Mo6InS8 in R-3 (-2.25% biaxial strain in the (0001) plane) was studied in GGA-PBEsol, where its elastic strain energy equals 4.281 meV/atom and its average of the two in-plane principal stresses (tension taken as positive) equals -1.725 GPa.
Within LDA, BeZrSi in P63/mmc (biaxially strained by -3% in the (11-20) plane, cell otherwise fixed) (remark: without LO-TO splitting) is found to have a highest phonon wavenumber at q = 0 (without LO–TO splitting) of 749 1/cm.
Within HSE06@PBE, BiSbSTe2 in Cm ((100) in-plane biaxial strain of +1.6%) is found to have a computed Eg (direct) of 0.231 eV.
KNaVF6 in F-43m (+2% biaxial strain in the (001) plane) was studied in GGA-PBEsol, where its net magnetic moment μ equals 0.11 μB/atom.
Within LDA, 1T-PtSe2 ((0001) in-plane biaxial strain of +2.4%) (remark: without LO-TO splitting) is found to have a highest phonon wavenumber at q = 0 (without LO–TO splitting) of 213 1/cm.
MoNbS4 in Cm was studied in rev-vdW-DF2, where its softest optical mode frequency at q = 0 (negative if unstable) equals 146.1 1/cm.
Within HSEsol, SiGe in Cm is found to have a computed Eg (direct) of 1.076 eV.
Within rigid-ion Morse (force field), Ruddlesden-Popper ZrBa2O4 in I4/mmm (-1.5% [110] uniaxial strain) is found to have an elastic strain energy of 2.108 meV/atom and a stress along the uniaxial loading direction (positive for tension) of -2.649 GPa.
Within GGA-PBEsol, Al2PAs in P-4m2 is found to have an arithmetic mean of the Voigt and Reuss shear moduli of 42.47 GPa, an aggregate Young's modulus Y (VRH) of 108.1 GPa, a c11 of 144.6 GPa, a c12 of 33.52 GPa and a c13 of 60.14 GPa.
Within LDA, C in Fd-3m is found to have an arithmetic mean of the Voigt and Reuss shear moduli of 550.6 GPa, an aggregate Young's modulus Y (VRH) of 1183 GPa, a c11 of 1109 GPa, a c12 of 140.7 GPa and a c44 of 600.0 GPa. Experiment gives it a shear modulus of 535 GPa (diamond, Voigt-Reuss-Hill average), a Young's modulus of 1100 GPa (diamond, approximate value), a C11 of 1100 GPa (diamond, single crystal, accuracy about 10 per cent, diffuse X-ray scattering), a C12 of 125 GPa (cubic, single crystal) and a C44 of 578 GPa (diamond, single crystal, 298 K).
SnGe3 in R3m (-1.5% [11-20] uniaxial strain) was studied in MACE-MPA-0 (machine-learned potential), where its volume per atom equals 26.0 Å3/atom.
Mo2NbTa in P2/m was studied in GGA-PBEsol, where its length of lattice vector a equals 2.802 angstrom, its cell length b equals 4.456 angstrom, its unit cell dimension c equals 5.305 angstrom, its mass per unit volume equals 11.84 g/cm^3, its nearest-neighbor distance averaged over all atoms equals 2.741 angstrom and its lattice parameter β (conventional cell) equals 99.52 °.
A free-standing 2D crystal of V2Sn3O8 (under an in-plane biaxial strain of +1.2%) was studied in GGA-PBE, where its harmonic mean of the directional hole effective masses equals 1.369 m₀, its elastic strain energy equals 0.354 meV/atom and its mean in-plane stress (σxx + σyy)/2 (negative in compression) equals 0.326 N/m.
Within r2SCAN+D4, ZnMgO2 in P3m1 ((10-10) in-plane biaxial strain of -2%) is found to have an electron effective mass of 0.33 m₀.
Within SevenNet-0 (machine-learned potential), Au2O3 in Fdd2 is found to have a volume per atom of 14.2 Å3/atom. When it is measured, the volume is 12.95 Å³/atom (diffraction).
CdTe was studied in Stillinger-Weber (force field), where its Debye temperature ΘD from the average sound velocity equals 189.2 K. As measured, it has a Debye temperature of 164 K (sphalerite, 0 K).